BaMg2Zn (R3m) was studied in HSE06 (remark: doubtful: it includes the strain energy of another functional's geometry), where its heat of formation equals -0.07 eV/atom.
Sc6Al2O (Fm-3m) was studied in SevenNet-0 (machine-learned potential) (remark: without LO-TO splitting), where its ω_max(Γ) equals 359 1/cm.
Zr2Nb2CO3 (Cmmm) was studied in GGA-PBEsol, where its heat of formation equals -1.74 eV/atom.
KTlS5 (Cm) (on the lattice of RbTlS5) was studied in GGA-PBEsol, where its static k value equals 10.7.
Within GGA-PBEsol, Au4InSn3 (Pmm2) is found to have an average DOS within approximately ±0.2 eV of the Fermi level of 0.326 states/eV per atom.
hexagonal-diamond germanium (P6_3/mmc) (started as lonsdaleite) was studied in r²SCAN (remark: without LO-TO splitting), where its ω_max(Γ) equals 295 1/cm. When it is measured, the highest zone-centre phonon is 299 cm⁻¹ (4-layer polytype, powder, Raman).
Cd3Zn2S4Te (Imm2) was studied in r²SCAN, where its directionally averaged hole effective mass (harmonic mean) equals 0.549 m_0 and its max. Γ phonon freq. (computed cell) equals 315.8 1/cm.
L21 MnFe2Si (+1.2% shear strain between [110] and [001]) was studied in MACE-MPA-0 (machine-learned potential), where its energy relative to the unstrained structure equals 0.734 meV per atom and its shear stress component equals 1.806 GPa.